DFT results

O12WY6 (space group R-3, no. 148), uniaxial strain ε = -1.2% along [0001]; PET-MAD-S 1.6 (machine-learned potential); volume: 13.4 Å³ per atom [experimental value: unstrained O12WY6 (R-3): volume 13.48 Å³/atom (diffraction)]
CoPtTiW (space group Pmmm, no. 47); SevenNet-l3i5 (machine-learned potential) (remark: doubtful: it relaxed to a cell whose proportions differ from the given one's by over 8%); volume: 14.3 Å³ per atom